First-principles data

We ran rVV10 on VSnS3Se (P3m1, no. 156) and found that its average volume per atom is 21.2 Å³/atom.
In the lab, PtSn (P63/mmc) shows a volume of 19.91 Å³/atom (diffraction). When PtSn (Pm-3m) is calculated with r²SCAN, the average volume per atom is 18.8 Å³/atom.
We ran MACE-MPA-0 (machine-learned potential) on Pd7Sn (Fm-3m, no. 225) and found that its average volume per atom is 16.1 Å³/atom.
We ran HSE06 on MoCu3Te4 (P-43m, no. 215) and found that its average volume per atom is 26.5 Å³/atom.
In the lab, C4H10N2O4 (P212121) at ambient pressure shows a volume of 8.11 Å³/atom (diffraction). When C4H10N2O4 (P212121, no. 19) (at p = 4 GPa) is calculated with r2SCAN+rVV10, the average volume per atom is 6.9 Å³/atom.
We ran MEAM (force field) on C4Si (R3m) (-2.4% uniaxial strain along [0001]) and found that its average volume per atom is 6.7 Å³/atom.
We ran HSE06 on Co2AlSi (Fm-3m, no. 225) (AFM, alternating (110) planes) and found that its average volume per atom is 10.9 Å³/atom.
When Y7Ir2Te2 (Imm2, no. 44) (ε_biax = +1% in the (010) plane) is calculated with GGA-PBEsol, the average volume per atom is 26.1 Å³/atom.
When Ni7AuSn8 (P-3m1, no. 164) is calculated with vdW-DF, the average volume per atom is 19.2 Å³/atom.
We ran r2SCAN+SOC on Hf6CuTeSe (P-6, no. 174) and found that its average volume per atom is 19.7 Å³/atom.
When ScPdSn (P-62m, no. 189) (+2% axial strain in the [0001] direction) is calculated with GGA-PBEsol, the average volume per atom is 19.0 Å³/atom.
We ran r²SCAN on vanadium disulfide (P42/mnm, no. 136) and found that its average volume per atom is 17.4 Å³/atom.
When V3Pt (Pm-3n) is measured, the volume is 13.95 Å³/atom (diffraction). When A15 V3Pt (Pm-3n) is calculated with SevenNet-l3i5 (machine-learned potential), the average volume per atom is 14.0 Å³/atom.
When NiSi2P3 (Imm2) (-1.5% uniaxial strain along [001]) is calculated with PET-MAD-S 1.6 (machine-learned potential), the average volume per atom is 17.1 Å³/atom.
Experiment gives HgSe (F-43m) a volume of 28.07 Å³/atom (diffraction). When mercury selenide (I-43m, no. 217) is calculated with PET-MAD-S 1.6 (machine-learned potential), the average volume per atom is 37.8 Å³/atom.
When B5N4P (Imm2) is calculated with GGA-PBEsol, the average volume per atom is 6.9 Å³/atom.
We ran HSE06 on YScTl2S4 (P2/m) and found that its average volume per atom is 24.8 Å³/atom.
When Pb4SSe2Te (F222, no. 22) (ε_biax = -1.5% in the (110) plane) is calculated with GFN1-xTB (tight binding), the average volume per atom is 26.0 Å³/atom.
When C4Cl3CoO4Ge (R3, no. 146) is calculated with HSE06+D3, the average volume per atom is 20.4 Å³/atom.
When XA-type Fe2CoSi (ε_biax = +3% in the (001) plane) is calculated with LDA, the average volume per atom is 10.5 Å³/atom.
When CaMoO4 (I41/a) is measured, the volume is 12.99 Å³/atom (298 K, diffraction). We ran BEEF-vdW on powellite (calcium molybdate) and found that its average volume per atom is 13.7 Å³/atom.
When ZnCd3Te4 (Pm-3m, no. 221) is calculated with rMS-RPBEl, the average volume per atom is 27.1 Å³/atom.
Experimentally, Al (Fm-3m) has a volume of 16.41 Å³/atom (diffraction). We ran WC on hcp aluminum and found that its average volume per atom is 16.5 Å³/atom.
We ran SCAN+rVV10 on lithium hexafluoroantimonate (Fm-3m, no. 225) and found that its average volume per atom is 14.3 Å³/atom.
We ran rMS-RPBEl on MnAl12 (Im-3, no. 204) (ε_biax = -0.75% in the (001) plane) and found that its average volume per atom is 15.9 Å³/atom.
We ran r2SCAN+D3(BJ)+SOC on HfIrIn5 (P4/mmm, no. 123) and found that its average volume per atom is 21.3 Å³/atom.
When CsPrCdSe3 (Cmcm) is measured, the volume is 32.43 Å³/atom (153 K, diffraction). We ran MACE-MPA-0 (machine-learned potential) on CsPrCdSe3 (Cmcm, no. 63) and found that its average volume per atom is 34.6 Å³/atom.
When Mn5Co (P-62m, no. 189) is calculated with MEAM (force field), the average volume per atom is 12.1 Å³/atom.
When Pb2ZnSnTe4 (P4/mmm, no. 123) (at p = 0.5 GPa) is calculated with r²SCAN, the average volume per atom is 31.5 Å³/atom.
When CsCl-type rhodium aluminide (ε_biax = +2% in the (110) plane) is calculated with r²SCAN, the average volume per atom is 13.5 Å³/atom.
When TaV7 (I4/mmm) (at 4 GPa) is calculated with HISS, the average volume per atom is 13.4 Å³/atom.
We ran PET-MAD-S 1.6 (machine-learned potential) on SrIr2P2 (I4/mmm) (+3% uniaxial strain along [110]) and found that its average volume per atom is 19.3 Å³/atom.